Q: What does phonons alone in PBEsol, with the spins held in order, at 300 K give for TiFe6Si [P4/mmm]?
A: The phonon-limited electrical resistivity at 300 K is 33.35 micro-ohm cm and the electronic mean free path ℓ (300 K, phonon scattering only) is 5.4 nm.

Measurements on Tl2TeO3 (Pban) find a volume of 20.07 Å³/atom (diffraction).
Task: estimate the r²SCAN+rVV10 result for Tl₂TeO₃ [P3̄, trigonal].
Answer: cell volume per atom 20.8 Å^3/atom

Q: What does DFT (PBE) give for Ta₃ZrC₄ [P4/mmm, tetragonal]?
A: The net spin moment is 0.00 Bohr magnetons per atom.

When NaBO2 (R-3c) is measured, the density is 2.464 g/cm³ (298 K).
Q: What does r2SCAN meta-GGA give for NaBO₂ [P2₁/c, monoclinic]?
A: The ρ is 2.13 g/cm³, the formation energy with respect to competing phases is 43 meV/atom and the crystal binding energy relative to isolated atoms is 5.63 eV/atom.

Task: estimate the r2SCAN meta-GGA result for GeP₃ [R3̄m, rhombohedral].
Answer: ρ 3.78 g/cm³, crystal binding energy relative to isolated atoms 3.48 eV/atom and total density of states (TDOS) at EF 0.20 per eV per atom

Q: What does r2SCAN meta-GGA give for YAsS [P4/nmm, tetragonal]?
A: The theoretical energy gap is 0.00 eV.

Task: estimate the r²SCAN+rVV10 result for CsBi2ClF6 [Pnnm].
Answer: wavenumber of the lowest optical phonon at the Γ point 19 cm-1, ω_max(Γ) with LO–TO splitting 485 cm-1 and mean wavenumber of the polar vibrational modes 99 cm-1

Q: What does r2SCAN meta-GGA give for HgCs₂O₂ [I4/mmm, tetragonal]?
A: The ρ is 5.82 g/cm³, the formation energy with respect to competing phases is -238 meV/atom and the crystal binding energy relative to isolated atoms is 2.66 eV/atom.

Q: What does DD-r²SCANH give for Ti₂MgCaO₆ [R3̄, rhombohedral]?
A: The difference between the lowest direct and fundamental band gaps (E_dir − Eg) in DD-r2SCANH is 0.00 eV.

Task: estimate the r2SCAN meta-GGA result for ZrVO₇P [P2₁3, cubic].
Answer: static dielectric constant 11.3

When ZrB2 (P6/mmm) is measured, the formation enthalpy is -322.59 kJ/mol (298 K).
Task: estimate the r2SCAN meta-GGA result for AlB2-type ZrB₂.
Answer: formation energy per atom -1.06 eV/atom

Q: What does r2SCAN meta-GGA give for PbCdCa [P6̄2m, hexagonal]?
A: The solar absorptance of a flat surface is 42 %, the localized surface plasmon resonance quality factor −ε1/ε2 at 532 nm is 0.15, the reflectance at 532 nm is 61 %, the T_vis (daylight, 10 nm thick film) is 16 %, the variation of reflectance R with polarisation at 532 nm is 8 points and the principal plasma energy ratio ħω_p,mid/ħω_p,max is 1.

Task: estimate the HSE06 hybrid DFT result for Y2GeI2 [R-3m].
Answer: theoretical energy gap 0.59 eV

Q: What does r2SCAN meta-GGA give for AcPaC2 [R-3m]?
A: The cell volume per atom is 19.3 Å^3/atom.

Q: What does r2SCAN meta-GGA give for wurtzite-derived BeSiN₂?
A: The clamped-ion permittivity ε∞ computed with the r2SCAN functional is 4.27.

Q: What does HSE06 hybrid DFT give for InBi₂LiTe₄ [R3̄m, rhombohedral]?
A: The theoretical Eg^dir is 0.49 eV.